Computed values

Formula; Space group; System; Method; Remark; Atomic volume [Å3/atom]; lab value
CoGa2O4; Fd-3m; +1% uniaxial strain along [110]; PBE; -; 11; -
tetragonal intermetallic Ti3NbCo8; P-4m2; under uniaxial strain of +1% in the [110] direction; PBEsol; -; 12; -
orthorhombic Cd4PTe2Br; Pmm2; under uniaxial strain of +0.8% in the [100] direction; PET-OMat-S+D3(BJ) (machine-learned potential); -; 32; -
monoclinic Ge2Sb2S5; Cm; under uniaxial strain of -0.8% in the [001] direction; r2SCAN; -; 24; -
CoMnSb; I-4m2; -; PBEsol; not the ground state; 16; -
orthorhombic hafnium niobium germanide HfNbGe4; F222; -; PBEsol; -; 17; -
tetragonal BaLiAgGeSe4; I-4; -; WC; -; 26; -
orthorhombic intermetallic Cu2NiSn; Amm2; biaxial ε_∥ = +2%, (001) plane; SevenNet-0 (machine-learned potential); -; 14; unstrained Cu2NiSn (Fm-3m): volume 13.26 Å³/atom (diffraction)
cubic intermetallic K2TlIn; F-43m; -; PBE; -; 34; -
Co3Cu; Cmmm; -; PBEsol; -; 11; -
monoclinic Sn2SO5; C2/m; -; MACE-MPA-0 (machine-learned potential); -; 16; -
monoclinic palladium chromium oxide PdCrO2; C2/m; biaxial ε_∥ = -2.25%, (010) plane; MACE-MPA-0 (machine-learned potential); -; 12; -
rhombohedral gallium aluminum selenide Ga3AlSe6; R3; -; r2SCAN; -; 21; -
cubic tin germanide Sn7Ge; P-43m; -; GFN1-xTB (tight binding); -; 33; -
Sc2AlGaP4; P4/mmm; -; PET-MAD-S 1.6 (machine-learned potential); -; 18; -
LiV2O4; Fd-3m; +0.75% biaxial strain in the (001) plane; PBEsol; -; 10; unstrained LiV2O4 (Fd-3m): volume 10.00 Å³/atom (295 K, diffraction)
rhombohedral cadmium cobalt sulfide CdCoS2; R3m; -; PBEsol; -; 19; -
4H diamond (C); -; -; SCC-DFTB (tight binding); -; 6; C (Fd-3m): volume 5.67 Å³/atom (323 K, diffraction)
potarite (PdHg); -; biaxial ε_∥ = +1.5%, (001) plane; PET-OMat-S (machine-learned potential); -; 18; unstrained PdHg (P4/mmm): volume 16.95 Å³/atom (diffraction)
wurtzite ZnS; P6_3mc; biaxial ε_∥ = +1%, (0001) plane; PBE; -; 20; unstrained ZnS (P63mc): volume 19.81 Å³/atom (diffraction)
tetragonal intermetallic LaSnPb2; P4/mmm; -; PBE; -; 30; -
cubic intermetallic PtFeNi6; Fm-3m; biaxial ε_∥ = -1.5%, (001) plane; PBEsol; -; 11; -
rock-salt ScP; Fm-3m; -; optB88-vdW; -; 19; volume 18.74 Å³/atom (diffraction)
orthorhombic Ba2SiO4; Pnma; -; rigid-ion Morse (force field); -; 17; volume 15.84 Å³/atom (diffraction)
antiperovskite Sc3InN; Pm-3m; -; PBE; -; 18; volume 17.60 Å³/atom (diffraction)
Ba3ScNiO6; R-3c; -; PBE+U; -; 15; -
rhombohedral lithium indium chloride LiInCl2; R-3m; pressurized to 9 GPa; MACE-MPA-0 (machine-learned potential); -; 19; -
cubic SiGe7; P-43m; biaxial ε_∥ = +2%, (110) plane; Tersoff (force field); -; 23; -
ThCr2Si2; I4/mmm; +3% biaxial strain in the (001) plane; PET-OMat-S (machine-learned potential); -; 18; -
Bi3SbPO4Cl; Cm; -1.2% biaxial strain in the (001) plane; PBE; -; 19; -
orthorhombic hafnium niobium oxide HfNb3O8; Immm; -; r2SCAN; -; 12; -
ZnNb2Se6; P42/mnm; -; PBE; -; 24; -